DFT results

crystal, symmetry, system, functional, remark, result, measured
WTe2, "R3m, no. 160", -, HSE06+D3, -, net magnetic moment μ 0.00 μB per atom, -
Sn4GePI, "I-4, no. 82", (310) surface plane, r2SCAN meta-GGA, -, specific surface energy 0.33 J/m^2, -
Pt2VO6, "C2/m, no. 12", "temperature: 300, grain: 50", "Boltzmann equation in PET-OMat, on a structure that the potential relaxed and DFT didn't", -, "τ_4ph⁻¹/τ_tot⁻¹ for heat-carrying phonons at room temperature (machine-learned potential, Boltzmann equation) 2.7 %; phonon mean-free-path at a normalised accumulated thermal conductivity of 0.5 at room temperature (Peierls–Boltzmann equation, ML interatomic potential) 144.7 nm; phonon thermal conductivity along a at room temperature from the BTE with MLIP force constants 15.93 W m-1 K-1; κL along b at room temperature (BTE, MLIP) 21.80 W m-1 K-1; c-axis κ_lat at room temperature from Boltzmann transport with a machine-learned force field 11.78 W m-1 K-1; orientationally averaged lattice thermal conductivity κ_lat with grain-boundary scattering (d = 50 nm, T = 300 K, ML potential, BTE) 5.13 W m-1 K-1", -
Au4SiO8, "P-4m2, no. 115", -, r²SCANh, -, low-frequency dielectric constant 7.4, -
MgAl2Ti3O10, Amm2, -, HSE06 hybrid DFT, -, calculated VBM–CBM gap 4.56 eV, -
Nd(OH)3, "P6_3/m, no. 176", -, HSE06 hybrid DFT, 4f levels left out, calculated minimum direct band gap 5.46 eV, -
Bi2MnTiO6, "R3, no. 146", -, r2SCAN meta-GGA, -, ρ 7.83 g/cm³; energy above the lowest-energy combination of other phases 52 meV/atom; E_coh 4.99 eV atom⁻¹, -
LaB3O6, R3, gap: G0W0, "r²SCAN with the gap of G0W0@r²SCAN, with independent particles", -, largest principal refractive index in the long-wavelength limit 1.75; effective single-oscillator energy 16.0 eV, -
SrLaRhTiO6, "P2_1, no. 4", -, revTPSS, -, formation energy per atom -2.70 eV atom⁻¹, -
Tc7Ni, "P-3m1, no. 164", -, r2SCAN meta-GGA, -, net magnetic moment μ 0.00 μB per atom, -
CsInTe2, "I4/mcm, no. 140", temperature: 300, r²SCAN+rVV10, -, "c-axis phonon thermal conductivity κph at room temperature (Boltzmann transport equation, r²SCAN meta-GGA) 2.08 W m-1 K-1", -
SnGeS2, "Pmn2_1, no. 31", -, "G0W0@r²SCAN, before the exciton", -, "calculated Eg (G0W0, no excitonic correction) 1.32 eV", -
Ba2HgGe, "Fm-3m, no. 225", -, r2SCAN meta-GGA, -, ρ 6.62 g/cm³; energy above the lowest-energy combination of other phases 15 meV/atom; E_coh 2.74 eV atom⁻¹; Fermi-level density of states 0.04 per eV per atom, -
Sn4O7, "P2_1/c, no. 14", -, r2SCAN meta-GGA, -, formation energy per atom -1.78 eV atom⁻¹, -
beta-MgMoO4, "C2/m, no. 12", -, "an independent-particle absorption spectrum (r²SCAN, shifted to HSE06's gap)", -, calculated optical absorption edge minus bandgap 0.16 eV; refractive-index anisotropy at 589 nm 0.037; refractive index at 589 nm 1.98, "refractive index 1.82 (powder, at 589 nm, least principal value, grain immersion in white light)"
alpha-GeTe, "R3m, no. 160", -, "r²SCAN+rVV10, without spin-orbit coupling", -, CBM effective mass 0.17 m_e, -
SrLaY3Ge3O13, P63, -, r2SCAN meta-GGA, -, formation energy per atom -3.00 eV atom⁻¹, -
Mn2HF3, "P-3m1, no. 164", -, r²SCAN+U, -, net magnetic moment μ 0.00 μB per atom, -
NaTaSe2, "P6_3/mmc, no. 194", -, r²SCAN+rVV10, -, average volume per atom 19.9 Å³/atom, -
CuSi2P3, "P3_1, no. 144", -, "r²SCAN+rVV10, without spin-orbit coupling, over all directions", -, CBM effective mass 0.38 m_e, -
RbNaMgBr2Cl2, "Pmc2_1, no. 26", -, Boltzmann equation in r²SCAN, -, "r2SCAN BTE coherent share of κ_lat at room temperature 36.88 %; r2SCAN Boltzmann-transport lattice thermal conductivity anisotropy (highest/lowest direction) at room temperature 2.12; minimum over directions of the lattice thermal conductivity κl at room temperature from r2SCAN Boltzmann transport 0.48 W m-1 K-1; average relative linewidth ⟨Γ/ω⟩ at room temperature from the r2SCAN phonon Boltzmann equation 7.32 %; average κL (r2SCAN, 300 K) 0.67 W m-1 K-1", -
Ba(IO3)2, "Cc, no. 9", -, r²SCAN+rVV10, -, energy above the lowest-energy combination of other phases 12 meV/atom, -
PdGa2, "Fm-3m, no. 225", -, r2SCAN meta-GGA, -, electrical resistivity at 300 K 12.9 micro-ohm cm, -
Pd6ZrO8, "Fm-3m, no. 225", -, r2SCAN meta-GGA, -, bulk modulus B 168 GPa, -
Y3S4, "I-43d, no. 220", -, r2SCAN meta-GGA, -, average volume per atom 20.6 Å³/atom, -
Ta2VN3, "P-62m, no. 189", -, r2SCAN meta-GGA, -, formation energy per atom -1.31 eV atom⁻¹, -
TlBi3, R-3m, -, r²SCAN+rVV10, -, average volume per atom 32.8 Å³/atom, -
InMoO3, "R3c, no. 161", -, r²SCAN+U, the magnetic order is undecided, energy gain of the FM state over the most stable alternative spin configuration 0.0 meV per magnetic atom, -
BaNb2O6, "R3m, no. 160", -, r2SCAN meta-GGA, -, shear modulus 36 GPa; E 99 GPa, -
Rb2HgZn2GeTe6, C2/c, (10-1) surface, r²SCAN+rVV10, perhaps lowered by a distortion, specific surface energy 0.32 J/m^2, -
Mo5Si2N4Te6S2, "P3, no. 143", -, HSE06 hybrid DFT, -, net magnetic moment μ 0.00 μB per atom, -
Ge2Ta2O9, "R-3c, no. 167", -, HSE06 hybrid DFT, -, calculated VBM–CBM gap 5.16 eV, -